Cs$_2$PdS$_2$ in #36
functional: PBEsol
formation enthalpy: -0.91 eV atom⁻¹

Sc$_2$CF$_2$ in #166, +1.5% shear deformation between [11$\bar{2}$0] and [0001]
functional: GLLB-SC
remark: doubtful
direction-averaged hole mass m$_h$ (harmonic mean): 1.223 m_0

La$_3$YAu$_4$Pb$_4$ in #12
functional: PBEsol
average volume per atom: 25.9 Å3/atom

Y$_3$ZrRh$_4$ in #123, (001) biaxial strain, ε = -1%
functional: PBEsol
average volume per atom: 18.7 Å3/atom

YFeGa in P4/nmm, -1% biaxial strain in the (110) plane
functional: r2SCAN
N(E) within ~0.2 eV of E$_F$: 0.562 states/eV per atom
strain energy per atom: 2.435 meV per atom
average in-plane stress (tensile positive): -1.973 GPa

MgPtGa in P63/mmc
functional: WC
remark: doubtful: it includes the strain energy of another functional's geometry
energy relative to the I4mm phase: -65.88 meV per atom

KYbBr$_3$ in #221
functional: r2SCAN
formation enthalpy: -2.33 eV atom⁻¹

CoPdB$_2$ in #14, [010] axis strained uniaxially by -1%
functional: PBEsol
maximum distance from B to its first-shell neighbors: 1.829 Å
strain averaged over the two transverse directions: 0.429 %

CuB2SiO6 in R-3
functional: AM05+SOC
N(E) within ~0.2 eV of E$_F$: 0.485 states/eV per atom
maximum site-projected spin moment: 0.650 μB
max. abs. orbital moment on a single atom: 0.091 μB

BaMnWO$_6$ in #149
functional: LAK
maximum site-projected spin moment: 2.903 μB

S in P3221, +1.5% biaxial strain in the (11-20) plane
functional: GW (G0W0 from r2SCAN)
theoretical E$_g$ (direct): 4.073 eV

Ti2RuFeO6 in Cm
functional: MACE-MPA-0 (machine-learned potential)
remark: doubtful: it relaxed to a cell whose proportions differ from the given one's by over 8%
bulk modulus: 106 GPa

monoclinic Ba2UP2O10 in C2/m, #12, +2.25% (100) biaxial strain
functional: HSE06+BSE
remark: doubtful
E$_b$^exc of the direct-exciton ground state: 2.700 eV
spectral position of the lowest-energy bright exciton: 3.451 eV

YAuPd$_4$ in #216
functional: HISS
average volume per atom: 17.4 Å3/atom

Pb$_6$HgSTe$_6$ in #160
functional: r2SCAN
conduction-band effective mass: 0.33 m_0

AgC$_2$N$_3$ in #62, (100) biaxial strain, ε = +1.2%
functional: r2SCAN
maximum distance from N to its first-shell neighbors: 1.287 Å
ε$_{zz}$ (z normal to the (100) plane): -0.547 %

LiMgIr$_4$Sn$_4$ in #25, (001) biaxial strain, ε$_∥$ = +1.5%, ε$_⊥$ = 0
functional: PBEsol
remark: doubtful
strain energy per atom: 7.218 meV per atom

Sr$_2$SnIrO$_6$ in #12
functional: PBEsol
average volume per atom: 12.7 Å3/atom

CaNiGa$_6$ in #123
functional: HSE06
N(E) within ~0.2 eV of E$_F$: 0.254 states/eV per atom
Hill shear modulus: 35.43 GPa
modulus of elasticity (Hill average): 91.72 GPa
elastic stiffness constant C$_{11}$: 133.5 GPa
elastic stiffness constant C$_{12}$: 27.63 GPa
elastic stiffness constant C$_{13}$: 53.14 GPa

Ba$_2$IrO$_4$ in #139, (100) biaxial strain, ε = -0.8%
functional: PBEsol
theoretical E$_{gap}$: 0.00 eV
measured: Ba2IrO4 (I4/mmm): band gap = 0.11 eV (film, 295 K, optical absorption edge)

In2Ga2S3Se in R3m
functional: r2SCAN+D3(BJ)
average volume per atom: 24.7 Å3/atom

Na$_2$AlNiO$_4$ in #10, external pressure of 6 GPa
functional: HSE06
remark: not the ground state
net magnetic moment μ: 0.00 μB per atom

C10H12N2O8S2 in P-1
functional: rVV10
theoretical E$_g$ (direct): 3.338 eV

CaH$_2$F$_4$ in #70
functional: HSE06
theoretical E$_g$ (direct): 9.997 eV
Hill shear modulus: 23.95 GPa
modulus of elasticity (Hill average): 63.15 GPa
ν (Hill average): 0.318
polycrystalline longitudinal sound velocity: 5.889 km/s
transverse acoustic velocity v$_T$ in polycrystalline form: 3.041 km/s

V$_2$W$_4$C$_3$N$_3$ in #156, in the Nb$_2$W$_4$C$_3$N$_3$ lattice
functional: PBEsol
theoretical E$_{gap}$: 0.00 eV

stannite-type Cu2ZnGeS4, shear strain of +4.5% between the [001] and [100] directions
functional: LAK
theoretical E$_{gap}$: 0.86 eV
measured: unstrained Cu2ZnGeS4 (stannite, I-42m): band gap = 2.25 eV (300 K, direct)

NbCo4Ge6 in I-42m
functional: PBEsol
remark: doubtful: the average over energy may be far from the value at the Fermi level itself, and can even change the other way
N(E) within ~0.4 eV of E$_F$: 0.635 states/eV per atom

LaFAt$_2$ in #160
functional: PET-MAD-S 1.6+D3(BJ) (machine-learned potential)
min. optical phonon freq. at Γ (imag. as negative): 46.09 cm-1

CaIrSn$_2$ in #63, +3% shear deformation between [010] and [001]
functional: LDA
N(E) within ~0.2 eV of E$_F$: 0.394 states/eV per atom

CuAg$_5$Sn$_2$ in #6
functional: PET-OMat-S (machine-learned potential)
remark: without LO-TO splitting
ω$_{max}$(Γ): 147 cm-1

MgIn$_2$S$_3$ in #164
functional: PBEsol
crystallographic density D$_x$: 4.733 g cm⁻³
⟨d$_{NN}$⟩: 2.700 Å
lattice constant a: 3.846 Å
cell length c: 9.591 Å
average of the 6 shortest interatomic distances from the In site: 2.787 Å

HgAl$_2$O$_4$ in #111
functional: r2SCAN
bulk modulus: 112 GPa